r2SCAN+rVV10 run on RbSr₂BiO₅ (No. 14), (101) slab finished: surface formation energy = 0.77 J/m2
AMSET without the carriers' screening of phonons (r2SCAN's bands fitted to HSE06's, with spin-orbit coupling) run on ScIn3S6 (I41/amd), temperature: 900, bands: hse06, carriers: holes, doping: 19 finished: Seebeck coefficient calculated with AMSET at 900 K and a hole concentration of 10¹⁹ cm⁻³ = 478 μV/K, peak thermoelectric power factor (PF) for holes calculated with AMSET at 900 K = 4.0 μW/(cm K²), doping-optimised p-type AMSET power factor along the most favourable axis at 900 K = 5.8 μW/(cm K²), thermoelectric power factor (PF) anisotropy ratio, best/worst axis, with hole doping optimized for the best axis (AMSET, T = 900 K) = 15.8, p-type zT_max at 900 K for an assumed κ_lat = 0.33
Boltzmann equation in the hybrid HSE06 run on geikielite (MgTiO3) (R-3), temperature: 300 finished: average κL at 300 K (HSE06, BTE) = 11.14 W/(m K), lowest principal lattice thermal conductivity (LTC) at 300 K from an HSE06 phonon BTE calculation = 10.48 W/(m K), HSE06 Boltzmann-transport lattice thermal conductivity anisotropy (highest/lowest direction) at 300 K = 1.10, average fractional linewidth Γ/ω at T = 300 K from the HSE06 phonon BTE = 1.92 %, coherence fraction κC/κL at 300 K (HSE06, BTE) = 5.21 %; vs observed: thermal conductivity 7.53 W/(m K) (commercial dielectric ceramic grade)
DFT (r2SCAN) run on Zr₂Rh₃Pd₃ (No. 47), (100) slab finished: surface formation energy = 2.18 J/m2
DFT (r2SCAN) run on Rb₂PaF₇ (No. 15) finished: electronic contribution to the dielectric constant from r2SCAN = 2.43
DFT (r2SCAN) run on GdBN2 (R-3c) finished: E_f = -1.59 eV atom⁻¹
vdW-DF-cx run on 1T-PdTe₂ finished: atomic volume = 24.1 Å³ per atom; vs observed: volume 23.90 Å³/atom (113 K, diffraction)
r2SCAN+rVV10 run on Hf₂Pd (No. 139) finished: modulus of rigidity (G) = 60 GPa, modulus of elasticity = 159 GPa
r2SCAN+rVV10 run on MgMoTeO₆ (No. 18) finished: calculated energy gap = 3.30 eV
r2SCAN+rVV10 run on Cu₂MgIn₂S₅ (No. 8), (100) slab (remark: may be polar) finished: surface formation energy = 0.81 J/m2
Boltzmann equation in r2SCAN run on InAlSe₂ (No. 140) (remark: without scattering by electrons) finished: lattice thermal conductivity anisotropy ratio κ_max/κ_min at 300 K (BTE, r2SCAN) = 7.17, lattice thermal conductivity along the least conductive direction at 300 K (BTE, r2SCAN) = 0.63 W/(m K), directionally averaged lattice contribution to the thermal conductivity at 300 K (DFT, r2SCAN) = 1.93 W/(m K)
DFT-PBEsol run on Ti₄GaC₂ (No. 63) finished: ρ(300 K) for 8 nm × 8 nm wire = 26.8 micro-ohm cm
r2SCAN, quasi-harmonic to first order run on SrTm₂O₄ (No. 62) finished: r2SCAN-calculated average linear thermal expansivity at T = 300 K = 9.2 10⁻⁶/K, average linear thermal expansion coefficient from 300 to 1000 K calculated with r2SCAN = 10.3 10⁻⁶/K, r2SCAN Grüneisen parameter γ at 300 K = 1.46, constant-volume thermal pressure coefficient at 300 K from the r2SCAN functional = 3.60 MPa/K
hybrid DFT (HSE06) run on LiYS₂ (No. 166) finished: calculated minimum direct energy gap = 4.01 eV
DFT (r2SCAN) run on Ta2Sn (I4/mmm) finished: intermediate-to-maximum principal plasma frequency ratio = 0.88, fraction of incident solar radiation absorbed by a flat surface = 46 %, plasmonic quality factor −ε1/ε2 at 1550 nm = 0.00, 1550 nm reflectivity = 57 %, absolute reflectance anisotropy between polarizations at 1550 nm = 12 points
DFT (r2SCAN) run on NbCrSi (No. 189) finished: B0 = 173 GPa